DFT results

Ti2PdHg (P4/nmm, no. 129) by DFT (r2SCAN) => elastic shear modulus 39 GPa, Young's modulus of elasticity 106 GPa
B20 osmium monosilicide, compare: mixture by PBEsol against the same mixture relaxed again => energy above the competing phase assemblage at the GGA-PBEsol level 9 meV atom⁻¹
Ti9B4C7 (R-3m) by DFT (r2SCAN) => magnetic moment per atom 0.00 μB/atom
NaPdSn (Pnma, no. 62), (101)-oriented surface by DFT (r2SCAN) => r2SCAN energy change on adsorption of CO2 without dissociation -1.01 eV
Ac3BiS3 (R3c, no. 161), (02-21)-oriented surface by r²SCAN+rVV10 => surface energy per unit area 0.78 J/m²
W2As3 (C2/m, no. 12) by DFT (r2SCAN) => density 11.26 g/cm³, energy relative to competing phases -40 meV atom⁻¹, E_coh 5.01 eV/atom, Fermi-level density of states 0.33 per eV per atom
Ta2Ge2C (P63/mmc, no. 194), (0001)-oriented surface by the study of adsorption in HSE06 (starting from r²SCAN's structures) => E_ad of O using HSE06 0.05 eV
BiMg16Sb7N24 (Pm, no. 6) by r²SCANh => calculated E_g (with SOC) 2.46 eV, density 4.58 g/cm³, energy relative to competing phases 48 meV atom⁻¹
strontium metatantalate (P42/mnm, no. 136) by DFT (r2SCAN) => bulk modulus K 184 GPa
Sr5GaO2 (Cmmm, no. 65) by DFT (r2SCAN) => formation energy per atom -1.54 eV/atom
Ti3W2C4N (P63mc, no. 186) by DFT (r2SCAN) => volume 10.0 Å^3/atom
Zr3O (R-3) by DFT (r2SCAN) => magnetic moment per atom 0.00 μB/atom
SnGe9 (P21, no. 4) by QSGW => calculated band-gap energy 0.52 eV [observed: Ge0.9Sn0.1 (alloy, Fd-3m): smallest direct gap 0.53 eV (film, 59 nm, 82 K, photovoltage spectroscopy)]
Sr3Bi2Al2O3 (R32, no. 155) by DFT (r2SCAN) => formation energy per atom -2.20 eV/atom
NaMn5Ir4As (P4/nmm, no. 129) by DFT (r2SCAN) => largest local moment 3.75 Bohr magnetons, J_s 0.00 T, unsigned degree of spin polarisation at E_F 0.00 %, energy of the lowest non-ferromagnetic order relative to the ferromagnetic state -213 meV per magnetic atom
Hf6Ga3Ge6SiTe2 (Imm2, no. 44) by r²SCAN+rVV10 => density 9.94 g/cm³, energy relative to competing phases 30 meV atom⁻¹, E_coh 5.24 eV/atom, Fermi-level density of states 0.29 per eV per atom
Fe3Co (P4/mmm, no. 123), (311)-oriented surface by DFT (r2SCAN) => surface energy per unit area 2.81 J/m²
Ge (P6122) by r²SCAN+rVV10 => volume 24.4 Å^3/atom [observed: Ge (Fd-3m): volume 22.63 Å³/atom (diffraction)]
Sr4As2O (P4/nmm, no. 129) by DFT (r2SCAN) => volume 28.9 Å^3/atom
NaScTiO4 (Pnma) by DFT (r2SCAN) => density 3.88 g/cm³, energy relative to competing phases 13 meV atom⁻¹, E_coh 6.26 eV/atom
Sc3Hf2TiC4 (P-3m1, no. 164) by DFT (r2SCAN) => elastic shear modulus 82 GPa, Young's modulus of elasticity 201 GPa
GeSbAsTe5 (Pnma, no. 62) by r²SCAN+rVV10 => Wulff-averaged surface energy 0.26 J/m², Wulff area fraction of the main facet family 25 %, flatness of the equilibrium crystal habit 1.1, elongation of the equilibrium morphology 1.22, sphericity (Wulff construction) 0.92, formation energy at a particle size of 5 nm 0.081 eV/atom
2H-zinc monosulfide by hybrid DFT (HSE06) => calculated smallest valence-to-conduction band separation at the same k-point 3.35 eV, density 4.05 g/cm³, energy relative to competing phases -602 meV atom⁻¹ [observed: band gap 3.91 eV (2H, 2 K, gap at Gamma), density 4.09 g/cm³ (wurtzite 2H, X-ray density)]
Ba3Sr3Be2O8 (C2) by an optimally tuned hybrid (PBE-based, with a spin-orbit correction) => calculated band gap indirectness (E_dir − E_g) from the optimally tuned hybrid 0.00 eV
LaAlSi2 (P-3m1, no. 164) by DFT (r2SCAN) => bulk modulus K 79 GPa
Li7BiSe2 (P63/mmc, no. 194) by hybrid DFT (HSE06) => calculated band-gap energy 1.56 eV
CoMn3MoN5 (P63mc) by DFT (r2SCAN) => density 7.04 g/cm³, energy relative to competing phases 37 meV atom⁻¹, E_coh 4.86 eV/atom, Fermi-level density of states 0.07 per eV per atom
ZnHfN2 (Pna21, no. 33) by DFT (r2SCAN) => magnetic moment per atom 0.00 μB/atom
RbCaReO5 (Cmcm, no. 63) by DFT (r2SCAN) => magnetic moment per atom 0.00 μB/atom
BaSrNdAlSe5 (Fmmm, no. 69) by hybrid DFT (HSE06) (remark: 4f levels left out) => calculated band-gap energy 1.86 eV
Cu4PSe4I (I-4, no. 82) by DFT (r2SCAN) => formation energy per atom -0.20 eV/atom
Cd(OH)F (P63mc) by r²SCAN+rVV10 => density 5.37 g/cm³, energy relative to competing phases 54 meV atom⁻¹, E_coh 3.50 eV/atom